r²SCAN+rVV10 run on SnMoS2Se2 [#187] (remark: doubtful: the gap is so narrow that the bands may be crossed or inverted) finished: calculated smallest direct gap = 1.180 eV
HSE03 run on GeSb4STe6 [#164] finished: calculated smallest direct gap = 0.416 eV
DFT-PBEsol run on Ga3VO7 [#160] finished: calculated smallest direct gap = 3.367 eV
HISS run on Pb3Sn2S5 [#166] finished: calculated smallest direct gap = 0.437 eV
DFT-PBEsol run on LiLa2AuO2Te2 [#115] finished: calculated smallest direct gap = 1.285 eV
DFT (r2SCAN) run on Be2CdZnS4 [#156] finished: calculated smallest direct gap = 2.401 eV
HSE06+D3(BJ) run on Zr3TiS8 [R-3m], at 2 GPa finished: calculated smallest direct gap = 0.982 eV
r²SCANh run on calcium thioaluminate [#97] finished: calculated smallest direct gap = 4.822 eV; vs measured: CaAl2S4 (Fddd): band gap 4.63 eV (single crystal, 300 K, optical energy gap)
MS2 run on InAlPAs [#160] finished: calculated smallest direct gap = 1.718 eV
hybrid DFT (HSE06) run on CdGa2Se2Te2 [#5] finished: calculated smallest direct gap = 1.935 eV
DD-RSH-CAM run on calcium hafnate [#161] finished: calculated smallest direct gap = 7.925 eV
SCAN+rVV10 run on Ba4H4At3I [I4mm] finished: calculated smallest direct gap = 3.024 eV